C3HO6Tb (Pnma): calculated and measured properties

### Volume
| source | value | notes |
|---|---|---|
| r2SCAN+rVV10 | 10.91 Å³/atom | calculated |
| lab | 11.16 Å³/atom | 296 K, diffraction |